crystal; symmetry; case; theory; result; experiment
tetragonal Al4FeRh2; #139; -; r²SCAN-L; atomic volume 14.2 Å³/atom; -
monoclinic Cd5S2Te4Zn; #8; -; HSE06; heat of formation -0.62 eV/atom; -
SC16 gallium arsenide; #205; ε_[110] = -1%, uniaxial; HISS; atomic volume 20.6 Å³/atom; unstrained GaAs (F-43m): volume 22.59 Å³/atom (diffraction)
SbPbF7; P-1; at 2 GPa; HSE06; calculated electronic band gap 5.39 eV; -